When AuLuGe (P63mc) is measured, the resistivity is 90 μΩ cm (polycrystal, 300 K). Calculations on AuLuGe in No. 186 with PBEsol (remark: doubtful) yield a resistivity from phonons at 300 K (in the basal plane) of 56.36 μΩ cm, a resistivity from phonons at 300 K (along c) of 127.1 μΩ cm, an electron-phonon coupling constant λ of 0.155 and an electrons' mean free path at 300 K of 18.30 nm. With PBEsol, we obtain for AuYGe in No. 186 (cell parameters taken from LuAuGe) (remark: doubtful) a resistivity from phonons at 300 K (in the basal plane) of 51.81 μΩ cm, a resistivity from phonons at 300 K (along c) of 136.7 μΩ cm, an electron-phonon coupling constant λ of 0.186 and an electrons' mean free path at 300 K of 40.66 nm. Measurements on unstrained WC (P-6m2) find a resistivity of 19.2 μΩ cm (printed as conductivity) and a resistivity of 19 μΩ cm. With r2SCAN, we obtain for hexagonal WC in P-6m2 (+3% biaxial strain in the (0001) plane, other dimensions held) a resistivity from phonons at 300 K (in the basal plane) of 15.64 μΩ cm, a resistivity from phonons at 300 K (along c) of 21.83 μΩ cm, an electron-phonon coupling constant λ of 0.177 and an electrons' mean free path at 300 K of 18.76 nm. Measurements on unstrained Ta2C (P-3m1) find a resistivity of 49 μΩ cm (293 K). Calculations on α-Ta<sub>2</sub>C in No. 164 ([0001] axis strained uniaxially by +1%) with r2SCAN yield a resistivity from phonons at 300 K (in the basal plane) of 16.11 μΩ cm, a resistivity from phonons at 300 K (along c) of 12.88 μΩ cm, an electron-phonon coupling constant λ of 0.194 and an electrons' mean free path at 300 K of 17.28 nm. Experiment gives RhLaSi3 (I4mm) an electron–phonon coupling constant of 0.5 (BaNiSn3 type, by McMillan's formula). Calculations on RhLaSi<sub>3</sub> in No. 107 with PBEsol yield a resistivity from phonons at 300 K (in the basal plane) of 26.39 μΩ cm, a resistivity from phonons at 300 K (along c) of 31.26 μΩ cm, an electron-phonon coupling constant λ of 0.448 and an electrons' mean free path at 300 K of 6.843 nm. With PBEsol, we obtain for D022 Ga<sub>3</sub>Ta (-1.2% (001) biaxial strain) a resistivity from phonons at 300 K (in the basal plane) of 24.21 μΩ cm, a resistivity from phonons at 300 K (along c) of 25.28 μΩ cm, an electron-phonon coupling constant λ of 0.171 and an electrons' mean free path at 300 K of 19.36 nm. As measured, Mg (P63/mmc) has a resistivity of 4.5 μΩ cm (hexagonal, single crystal, in the basal plane, 298 K), a resistivity of 3.78 μΩ cm (single crystal, along c, 293 K) and an electron–phonon coupling constant of 0.35 (empirical, from tunnelling, Tc and specific heat). With r2SCAN, we obtain for hcp Mg in P63/mmc a resistivity from phonons at 300 K (in the basal plane) of 4.394 μΩ cm, a resistivity from phonons at 300 K (along c) of 3.717 μΩ cm, an electron-phonon coupling constant λ of 0.230 and an electrons' mean free path at 300 K of 26.92 nm. With PBEsol, we obtain for CsAu2 in P6/mmm a resistivity from phonons at 300 K (in the basal plane) of 10.17 μΩ cm, a resistivity from phonons at 300 K (along c) of 285.0 μΩ cm and an electrons' mean free path at 300 K of 17.57 nm. Measurements on unstrained Ti2AlN (211 MAX phase, P63/mmc) find a resistivity of 34.3 μΩ cm (300 K, sample b, residual resistivity ratio 2.8). Calculations on Ti2AlN in P63/mmc (-0.5% biaxial strain in the (0001) plane) with PBEsol yield a resistivity from phonons at 300 K (in the basal plane) of 16.10 μΩ cm, a resistivity from phonons at 300 K (along c) of 22.31 μΩ cm, an electron-phonon coupling constant λ of 0.259 and an electrons' mean free path at 300 K of 8.917 nm. Calculations on NbWC<sub>2</sub> in No. 187 (cell parameters taken from TaNbC<sub>2</sub>) with PBEsol yield a resistivity from phonons at 300 K (in the basal plane) of 22.36 μΩ cm, a resistivity from phonons at 300 K (along c) of 104.9 μΩ cm, an electron-phonon coupling constant λ of 0.516 and an electrons' mean free path at 300 K of 3.943 nm. In the lab, unstrained Ta (Im-3m) shows a resistivity of 13.5 μΩ cm (298 K) and an electron–phonon coupling constant of 0.7 (tunnelling). In the lab, unstrained Ta (bcc, Im-3m) shows a resistivity of 13 μΩ cm (bulk). With r2SCAN, we obtain for bcc Ta (+0.5% (001) biaxial strain) a resistivity from phonons at 300 K (in the basal plane) of 14.70 μΩ cm, a resistivity from phonons at 300 K (along c) of 14.37 μΩ cm, an electron-phonon coupling constant λ of 1.030 and an electrons' mean free path at 300 K of 3.319 nm. Calculations on CsCl-type RuSc (+0.5% (001) biaxial strain) with PBEsol (remark: doubtful: the k-mesh, or the interpolation on it, may be too coarse) yield a resistivity from phonons at 300 K (in the basal plane) of 8.006 μΩ cm, a resistivity from phonons at 300 K (along c) of 8.339 μΩ cm, an electron-phonon coupling constant λ of 0.431 and an electrons' mean free path at 300 K of 9.154 nm.